Calculated properties

| Formula | Symmetry | Case | Theory | Result | observed |
|---|---|---|---|---|---|
| YAlSe3 | R-3c | - | PET-OMat-S+D3(BJ) (machine-learned potential) | energy relative to the Imma structure 9.36 meV/atom | - |
| TiMo2SiC4 | P3m1 | P3m1 ordered phase, 40% dissimilar pairs | optB86b-vdW | density of states within about 0.4 eV of the Fermi level 0.606 states/eV per atom | - |
| ZrVS4 | - | sheet | DFT-LDA | density of states within about 0.2 eV of the Fermi level 0.596 states/eV per atom; spin polarisation near the Fermi level 82.87 %; largest spin moment on one atom 0.928 μB | - |
| Sc7AlN8 | C2/m | - | DFT (PBEsol) | volume 11 Å³ per atom | - |
| K3Co2Cl7 | I4/mmm | - | DFT (PBE) | net moment 0.5 μB per atom | - |
| fcc copper | - | - | PET-OMat-S (machine-learned potential) | volume 12 Å³ per atom | volume 11.81 Å³/atom (diffraction) |
| In2Te3 | P61 | - | HSE06@PBE | calculated band gap 1.4 eV | In2Te3 (defect zincblende, F-43m): band gap 1.12 eV |
| CaPbC2O6 | R-3 | - | PBE0@PBE | calculated band gap 6.5 eV | - |